DFT results

DFT (PBE) gives IrPtGe2 [Pmn21] a DOS within ~0.4 eV of EF of 0.176 states/eV per atom.

PBE+D3(BJ) predicts that a freestanding sheet of arsenic [#64] (3-layer slab) has a nearest-neighbor distance averaged over all atoms of 2.483 angstrom, a distance between the outermost atomic planes of 13.25 angstrom and an average spacing between neighboring layers of 5.409 angstrom.

optB88-vdW predicts that ordered W0.5Mo0.5Te0.5S1.5 [#156] has a WMoTe4–WMoS4 mixing energy (P-6m2 endmembers as reference) of 51.14 meV/atom.

HSE06@PBE predicts that the (110) surface of BaWO4 [I41/amd] (5.7 Å film) has an EA of 2.02 eV.

DFT (PBE) gives phosphorus incorporated on the oxygen sublattice (P_O) in delafossite CuLaO2 [#166] (1 of 16 replaced) a unit-cell parameter a of 3.874 angstrom, a c-axis length of 17.03 angstrom, an avg. dopant–NN distance of 2.122 angstrom and an atomic volume change ΔΩ/Ω0 of 0.759 %.

HSEsol gives a sheet of CoCl2 [P-3m1] (3 layers) a net magnetization of 1.00 Bohr magnetons per atom.

DFT (PBEsol) gives the (11-20) surface of Al2Si2Y [#164] (4.2 Å thick film) a work function of 3.98 eV.

DFT (PBEsol) predicts that the (010) surface of demicheleite-(I) (BiSI) [Pnma] (8.3 Å film) has an ionisation energy of 6.03 eV. In the lab, BiSI (Pnma) shows an ionisation energy of 6.1 eV (approximate; BiOI contamination observed on sample surface).

DFT (PBEsol) gives KO6TiZr2 [#38] a formation energy of -2.82 eV per atom.

SCAN gives a neutral cobalt vacancy defect (v_Co) in CoPd3 [#221] (32-atom cell, Co-rich growth conditions) (remark: doubtful: it includes the strain energy of another functional's geometry) a formation energy of -1.48 eV.

WC predicts that the (0001) surface of GaAlO3 [R-3] (8.9 Å film) has a calculated lowest direct band-gap energy E_dir of 3.470 eV. Measurements on GaAlO3 (alloy, R-3c) find a band gap of 6.45 eV (film, XPS energy-loss onset).

PET-MAD-S 1.6 (machine-learned potential) predicts that PbCd2SeTe2 [Cm] has a K0 of 31 GPa.

PBE+D3 gives neutral antisite tin on the sodium sublattice (Sn_Na) in NaPSn [#186] (24-atom supercell, referenced to the pure elements) (remark: doubtful: it includes the strain energy of another functional's geometry) a formation energy of 1.64 eV.

DFT (LDA) predicts that a sheet of GeSb2Se4 [R3m] (2 layers) has a cleaving energy of 0.38 J/m^2.

rVV10 predicts that iron incorporated on the tungsten sublattice (Fe_W) (site 2 of 4) in ordered WSe1.25Te0.75 [#6] (1 of 8 replaced) has a net μ_spin per cell of 2 μ_B and a max. atomic spin moment ms of 2.028 μ_B.

rev-vdW-DF2 gives a freestanding sheet of boron nitride [#42] (3-layer slab) an ionisation energy of 5.88 eV.

DFT (r2SCAN) predicts that rubidium incorporated on the cesium sublattice (Rb_Cs) in As3Cd4Cs [#123] (1 of 4 replaced) has a unit-cell parameter a of 4.535 angstrom, a c-axis length of 10.89 angstrom, a mean distance between the dopant and its 20 nearest neighbours of 4.184 angstrom and an atomic volume change ΔΩ/Ω0 of -0.747 %.

DFT (r2SCAN) predicts that wurtzite cadmium sulfide has a unit-cell parameter a of 4.168 angstrom, a c-axis length of 6.773 angstrom, a volumetric mass density of 4.709 g cm⁻³, a nearest-neighbor distance averaged over all atoms of 2.547 angstrom and a shortest nearest-neighbor distance of 2.547 angstrom. As measured, CdS (P63mc) has a = 4.14, c = 6.75 Å (wurtzite) and a density of 4.8 g/cm³ (hexagonal).

r2SCAN+D3(BJ)-ATM predicts that the (11-20) surface of ordered Ga0.6Al0.4P0.8As0.2 [#160] (7.9 Å thick film) has an ionisation energy of 5.71 eV.

DFT (PBEsol) predicts that Hf2O8TiW [#21] has a net magnetization of 0.13 Bohr magnetons per atom.

r2SCAN+D3(BJ) predicts that a freestanding sheet of PtSSe5Sn2 [#8] (2-layer slab) has a nearest-neighbor distance averaged over all atoms of 2.505 angstrom, a distance between the outermost atomic planes of 9.117 angstrom and an average spacing between neighboring layers of 6.107 angstrom.

RPBE predicts that a (110) film of InN (about 8 Å thick, with Ti for the outermost In) has a work function of 3.26 eV.

DFT (PBEsol) gives IrPdGe2 [Pmc21] a DOS within ~0.2 eV of EF of 0.186 states/eV per atom.

PW91 gives AlMo2W [#44] (remark: doubtful: it includes the strain energy of another functional's geometry) a Mo3Al–W3Al mixing energy (Immm endmembers as reference) of -10.23 meV/atom.